Formula & Symmetry & System & experimental value & Method & Computed energy gap [eV] \\
\hline
copper indium diselenide & - & sheet, at the lattice parameters of CuInTe2 & - & PBEsol+D3(BJ) & 0.99 \\
In2GaAl2Sb5 & No. 8 & - & - & HSE06@PBE & 1.00 \\
PtSi2C2Sn & Imm2 & +2% uniaxial strain along [100] & - & optB88-vdW & 0.00 \\
GaInN2 & C2/m & on the lattice of ScInN2 & In0.5Ga0.5N (alloy, wurtzite, P63mc): band gap 1.75 eV (film, 295 K, optical absorption) & HSE06 & 1.07 \\